Compound, Symmetry, Case, Functional, Remark, Result, measured
NaCuO2, C2/m, temperature: 300, Boltzmann equation in r2SCAN+U, -, "r2SCAN+U BTE lattice thermal conductivity κ_lat at 300 K, averaged over x, y and z 18.95 W m-1 K-1; lowest directional κL at 300 K (r²SCAN+U) 5.62 W m-1 K-1; κ_lat anisotropy (most conductive over least conductive direction) at T = 300 K calculated with r2SCAN+U 7.3; r2SCAN+U average phonon linewidth-to-frequency ratio at 300 K 1.8 %; wave-like tunneling fraction of the lattice thermal conductivity at 300 K from the Boltzmann transport equation with r2SCAN+U 1.17 %", -
InGa5N6, Pmc21, "temperature: 300, bands: hse06, carriers: holes, doping: 19", "strained cells' levels (r2SCAN, without spin-orbit coupling)", -, valence-band deformation potential 2.1 eV, -
RaPrCuS3, Pnma, -, r2SCAN+rVV10, -, volumetric mass density 5.55 g/cm^3; energy above the lowest-energy combination of other phases 55 meV per atom, -
marcasite-type RuSb2, -, -, r²SCAN, -, volumetric mass density 8.87 g/cm^3; energy above the lowest-energy combination of other phases -139 meV per atom; cohesive energy 4.08 eV/atom, "density = 9.063 g/cm³ (loellingite, 298 K)"
CuAs2, Pca21, "temperature: 600, bands: hse06, carriers: electrons, doping: 19", phonons at Γ and the response to a field (r2SCAN), -, low-frequency dielectric constant used as input to AMSET 19.2; effective PO phonon energy ħω_PO 18 meV, -
VMoTe2Cl6O3F7, Pm, -, r2SCAN+rVV10, -, magnetic moment 0.00 Bohr magnetons per atom, -
ordered LiTa0.125Nb0.875O3, R3, -, r²SCAN, -, theoretical Kane energy EP of the lowest direct interband transition 0.31 eV, -
ZnGaAl2, R3m, -, r2SCAN+rVV10, -, bulk modulus 85 GPa, -
ordered CsSn0.5Ge0.5, P-42c, temperature: 300, Boltzmann equation in r2SCAN, -, "lattice thermal conductivity (κxx + κyy + κzz)/3 at 300 K in r2SCAN 0.25 W m-1 K-1; r2SCAN BTE phonon thermal conductivity κph in the direction of poorest heat conduction at 300 K 0.24 W m-1 K-1; max/min LTC anisotropy at 300 K (DFT-r2SCAN + BTE) 1.11; mean relative phonon linewidth at 300 K (BTE, r2SCAN) 5.30 %; off-diagonal share of the lattice thermal conductivity at 300 K from r2SCAN Boltzmann transport 48.00 %", -
LaMg5Sb9Se9S11, P1, -, r²SCAN, -, formation enthalpy -0.82 eV/atom, -
MgH2, Cmce, -, r²SCAN, -, formation enthalpy -0.19 eV/atom, "MgH2 (P42/mnm): formation enthalpy = -74 kJ/mol (from hydrogen-saturated metal and H2 gas, van't Hoff plot)"
PbMgSi2O6, C2/c, -, a fit to the RPA's screening (on r2SCAN's bands), -, range-separation parameter 1.38 Å⁻¹, -
W2RhPt3, Cm, -, r²SCAN, -, volumetric mass density 19.54 g/cm^3; energy above the lowest-energy combination of other phases 5 meV per atom; cohesive energy 6.74 eV/atom; DOS(EF) 0.48 per eV per atom, -
Mo2O3, P-31c, -, r2SCAN+U, -, theoretical bandgap 2.93 eV, -
MoTc2Ge, P42/mmc, -, r²SCAN, -, V/N 14.5 Å³/atom, -
BaGa4Te7, Pmn21, -, HSE, -, theoretical Eg^dir 1.84 eV, -
Ca2MgZn4ON4, P21/m, -, r²SCAN, -, V/N 11.9 Å³/atom, -
Be7SiN6, Pmm2, (010)-oriented surface, r²SCAN, -, surface energy 1.77 J m-2, -
Na2BiSbSe4, P21/m, -, r²SCAN, -, formation enthalpy -0.79 eV/atom, -
BaTeO3, R3c, -, r²SCAN, -, V/N 17.8 Å³/atom, BaTeO3 (P21/m): volume = 18.76 Å³/atom (diffraction)
TbFe6Sn4, R-3m, -, r²SCAN, 4f moments left out; the magnetic order is undecided, highest magnetic moment on any atom 2.86 Bohr magnetons; magnetization 0.00 T; Fermi-level spin polarization magnitude 0.00 %; energy gain of the FM state over the most stable alternative spin configuration -1 meV per magnetic atom, -
MgSn4Te5, I4/m, "temperature: 600, bands: hse06, carriers: holes, doping: 19", "strained cells' levels (r2SCAN, without spin-orbit coupling)", -, valence-band deformation potential 3.0 eV, -
TlCu3S2, Pbcn, -, HSE, -, theoretical bandgap 0.90 eV, -
Ba2GeP4, I-42d, -, r²SCAN, -, shear modulus μ 28 GPa; Young's modulus of elasticity 70 GPa, -
CdGa6As4Se4, F-43m, -, HSE, -, theoretical Eg^dir 0.79 eV, -
Co3AlO6, R-3, -, r²SCAN, -, LTC in the direction of easiest heat flow at 300 K from the phonon Boltzmann equation at the r2SCAN level 51.58 W m-1 K-1, -
CrTc2C2, P63/mmc, "(10-13) surface, no spin", r²SCAN, -, electron work function 4.68 eV, -
ReIr, Pmma, -, r²SCAN, -, bulk modulus 402 GPa, -
TlPb2InSe4, Cmmm, -, r²SCAN, -, volumetric mass density 7.65 g/cm^3; energy above the lowest-energy combination of other phases 31 meV per atom; cohesive energy 3.17 eV/atom, -
CsCu3S3, Pm-3n, -, r²SCAN, -, volumetric mass density 5.03 g/cm^3; energy above the lowest-energy combination of other phases -18 meV per atom; cohesive energy 3.64 eV/atom; DOS(EF) 0.64 per eV per atom, -
Ta3C, Immm, -, rev-vdW-DF2, -, V/N 15.1 Å³/atom, -
BaLa4Si3O13, P63, "temperature: 300, mass of: Ba, mass: 226.0", "Boltzmann equation in r2SCAN, with Ba's mass set to 226", -, "average lattice thermal conductivity at 300 K (BTE, r2SCAN) with the atomic mass of one element changed 1.22 W m-1 K-1; largest principal value of the r2SCAN BTE lattice thermal conductivity tensor at 300 K with the mass of one element artificially altered 1.27 W m-1 K-1; κ_lat along the lowest-conductivity axis (T = 300 K, BTE, r²SCAN, mass of one atomic species changed) 1.12 W m-1 K-1; lattice thermal conductivity anisotropy κ_max/κ_min at 300 K with one element's mass changed (BTE, r2SCAN) 1.13; isotopically pure average lattice thermal conductivity at 300 K (r2SCAN, BTE, one element's mass changed) 1.23 W m-1 K-1; r²SCAN BTE mode-averaged phonon linewidth normalized by frequency at 300 K with mass substitution on one element 3.61 %", -